First-principles data

Nb2MoO8 in P1 by DFT-HSE06 => calculated lowest direct bandgap 3.81 eV, bandgap calculated with spin–orbit coupling (SOC) 3.29 eV
K2BiInS4 in P2/c by DFT-HSE06 => calculated lowest direct bandgap 3.03 eV, bandgap calculated with spin–orbit coupling (SOC) 2.16 eV
ScHf3N5 in Cm by DFT-r2SCAN => calculated lowest direct bandgap 1.47 eV
Ba2AgBr3 in P21/m by DFT-HSE06 => calculated lowest direct bandgap 1.45 eV, bandgap calculated with spin–orbit coupling (SOC) 1.22 eV
Sb2P9 in C2/c by DFT-HSE06 => calculated lowest direct bandgap 1.93 eV, bandgap calculated with spin–orbit coupling (SOC) 1.86 eV
NaH in Pm-3m by DFT-HSE06 => calculated lowest direct bandgap 5.81 eV
La2TeO6 in P212121 by DFT-PBEsol => calculated lowest direct bandgap 3.20 eV; vs lab value: band gap = 4.3 eV (powder, diffuse reflectance)
LiCaBiMoO6 in Pna21 by HSEsol => calculated lowest direct bandgap 4.23 eV, bandgap calculated with spin–orbit coupling (SOC) 4.03 eV, crystallographic density Dx 5.00 g/cm³, E_hull (compound itself excluded from the hull) 29 meV per atom